compound	symmetry	measured	method	volume [Å³ per atom]
ZnIn2SnP4	I-42m, #121	-	r2SCAN+rVV10	23.9
Al2Si2O7	C2/c, #15	-	r2SCAN	10.5
Ti5Ge3	P6_3/mcm, #193	volume 16.06 Å³/atom (diffraction)	r2SCAN	16.0
CdAlBiTe	R3m, #160	-	r2SCAN+rVV10	34.1
BiRhTe	Pca2_1, #29	-	r2SCAN+rVV10	23.3
La4GeP2	Cmcm	-	r2SCAN+rVV10	30.0
Sc2GeTe	R-3m, #166	-	r2SCAN	23.4
Tb2Mg3Ni2	Cmmm, #65	volume 22.04 Å³/atom (295 K, diffraction)	r2SCAN	21.4
RbTlO2	R-3m	-	r2SCAN	16.8
G-phase Hf6Co16Si7	-	-	r2SCAN	12.4
Nd2N	R-3m	-	r2SCAN	24.5
Cu2ZnIn2S5	Cm	-	HSE06	21.2